First-principles data

BaPbZrSnO6 (Pmm2) / SevenNet-l3i5 (machine-learned potential) / ΔH_f -2.31 eV per atom
cubic perovskite lead titanium oxide, initial space group: Pm-3m / PET-OMat-S (machine-learned potential) / average volume per atom 12.5 Å³/atom; vs lab value: PbTiO3 (P4mm): volume 12.68 Å³/atom (298 K, diffraction)
CrSbS3, sheet, +2.4% biaxial strain in its plane / WC / magnetic moment 0.60 μB/atom
monoclinic TaNbN2 (C2/m), +1.5% (001) biaxial strain / GGA-PBE / theoretical electronic band gap 0.00 eV
triclinic CuMnO2 (P-1) / LAK / theoretical electronic band gap 0.94 eV
W3Pt (Pm-3m), on the lattice of Fe3Pt / r²SCAN / electronic density of states near the Fermi level (within about 0.2 eV) 0.546 states/eV per atom / average electron speed at the Fermi level 8.623 10⁵ m/s
InAlAsSb (R3m), on the lattice of InGaAsSb / PET-MAD-S 1.6 (machine-learned potential) / arithmetic mean of the Voigt and Reuss shear moduli 25.04 GPa / E_Hill 65.09 GPa / c11 93.82 GPa / c12 37.88 GPa / c13 30.53 GPa / c33 101.8 GPa
MgZnSnGeO6 (R3), at 4 GPa / GGA-PBEsol / electron effective mass 0.26 mₑ
Mg2Zn3Te5 (R3m) / GGA-PBEsol / average volume per atom 30.0 Å³/atom
trigonal Sr2GeCrO6 (P-3m1) / GGA-PBEsol / theoretical electronic band gap 0.00 eV
monoclinic CdMnTe2 (Cm), ε_biax = +1.5% in the (001) plane, all other strains zero / mBJ / magnetic moment 0.00 μB/atom
hexagonal copper(II) oxide (P6_3mc) / GGA-PBEsol / average volume per atom 11.0 Å³/atom; vs lab value: CuO (C2/c): volume 10.13 Å³/atom (diffraction)